{"formula": "9R-BaRuO₃", "case": "-2.4% uniaxial strain along [11-20]", "xc": "PET-OMat-S (machine-learned potential)", "V/N [Å^3/atom]": 14.1, "lab value": "unstrained BaRuO3 (R-3m): volume 13.78 Å³/atom (diffraction)"}